Computed values

Crystal	Symmetry	Theory	Result	experiment
tetragonal FeNi₂Pt	I4/mmm	r²SCAN+rVV10	formation energy per atom -0.19 eV atom⁻¹	-
monoclinic Sr₂SnMoO₆	P2₁/c	r²SCAN+U	formation energy per atom -2.58 eV atom⁻¹	-
cubic Ca₆PtPbN₂	Fm3̄m	r²SCAN	bulk modulus B0 62 GPa	-
rhombohedral Mo₃Se₃Cl	R3̄	r²SCAN+rVV10	calculated Eg 0.00 eV	-
half-Heusler VNiSb	-	r²SCAN+rVV10	formation energy per atom -0.22 eV atom⁻¹	-
cubic NaLi₂Bi	Fm3̄m	r²SCAN+rVV10	formation energy per atom -0.60 eV atom⁻¹	-
ClF3	Imm2	r²SCAN+rVV10	atomic volume 15.8 Å3/atom	ClF3 (P21/c): volume 16.09 Å³/atom (diffraction)
monoclinic LiBe(SO₄)F	Cc	r²SCAN	density 2.31 g/cm^3; atomization energy per atom 4.83 eV atom⁻¹	-
hexagonal TiWC₂	P6₃/mmc	r²SCAN	formation energy per atom -0.38 eV atom⁻¹	-
monoclinic KY₂CuS₄	C2/m	r²SCAN	atomic volume 23.0 Å3/atom	KY2CuS4 (Cmcm): volume 22.50 Å³/atom (diffraction)
tetragonal KInTe₂	I4̄2d	r²SCAN	formation energy per atom -0.84 eV atom⁻¹	-
TbCrO4	P21/c	r²SCAN+U	atomic volume 12.3 Å3/atom	TbCrO4 (I41/amd): volume 13.44 Å³/atom (diffraction)
antifluorite disodium telluride	-	HSE	calculated lowest direct bandgap 2.88 eV	-
monoclinic Pb₃I₅Cl	P2/m	GGA-PBE	formation energy per atom -0.75 eV atom⁻¹	-
monoclinic cupric ferrite	Cm	r²SCAN	density 5.41 g/cm^3; electronic DOS g(EF) 0.112 per eV per atom	CuFe2O4 (spinel, I41/amd): density 5.35 g/cm³ (slow-cooled)
NaAg3Se2	C2/m	r²SCAN	formation energy per atom -0.43 eV atom⁻¹	-